DFT results

Compound  Space group  System  Theory  Remark  Result  experimental value
Hf₃Ta₅N₈  Amm2  -  HSE06 hybrid DFT  -  volume per atom 11 Å³ per atom  -
Lu₂Cu₂SrPbTe₆  Amm2  -  r2SCAN+rVV10  -  calculated direct band gap 1.166 eV  -
Ba₂Sc₂O₅  Pbam  under 4 GPa pressure  HSE06 hybrid DFT  -  longest center-to-vertex distance in the Ba coordination polyhedron 2.927 angstrom; change in cell volume -3.417 %  -
Te  R-3  at 1.5 GPa  HSE06+D3  -  calculated E_gap 0.8 eV  Te (trigonal, P3121) at ambient pressure: band gap = 0.32 eV (quoted from earlier literature)
NaLiZnS₂  P3m1  constrained to the NaLiZnSe₂ lattice  r2SCAN meta-GGA  -  electron effective mass m* 0.23 m_0  -
C4H8N10O8  P-1  at 1 GPa  PET-OMat-S+D3(BJ) (machine-learned potential)  -  volume per atom 9 Å³ per atom  C4H8N10O8 (P-1) at ambient pressure: volume = 9.79 Å³/atom (296 K, diffraction)
NpN₂  Fm-3m  -  HSE06 hybrid DFT  -  density of states N(E) averaged over approximately E_F ± 0.2 eV 0.425 states/eV per atom; spin polarization near the Fermi level 100 %; maximum local spin moment 1.690 μB  -
Ba₂UMgS₆  Fm-3m  -  DFT (PBEsol)  without LO-TO splitting  top zone-centre optical mode 420 cm-1  -
Au₂SiSe₂S  Cmc2₁  -  PBEsol+D3(BJ)  doubtful: it includes the strain energy of another functional's geometry  formation energy from the elements -0.1 eV atom⁻¹  -
NbCoNiAl  F-43m  -  SevenNet-l3i5 (machine-learned potential)  without LO-TO splitting  top zone-centre optical mode 240 cm-1  -
Mg₄CdZnS₆  P2/m  under 2 GPa pressure  DFT (PBEsol)  -  electron effective mass m* 0.30 m_0  -
TiCoCu  I4mm  under 2.5 GPa pressure  DFT (PBEsol)  -  density of states N(E) averaged over approximately E_F ± 0.2 eV 0.775 states/eV per atom; Fermi velocity averaged over the Fermi surface 2.087 10⁵ m/s; spin polarization near the Fermi level -8.25 %; maximum local spin moment 0.400 μB  -